Computed values

1. delafossite FeCuO2, double counting: following, kelvin: 600: PBEsol+DMFT at 600 K, paramagnetic paramagnet's gap by DMFT 2.7 eV, paramagnet's largest lasting local moment along one axis by DMFT 4.74 μB, largest instantaneous local moment along one axis by DMFT 4.76 μB; vs lab value: FeCuO2 (R-3m): optical gap = 1.47 eV (at an unstated temperature)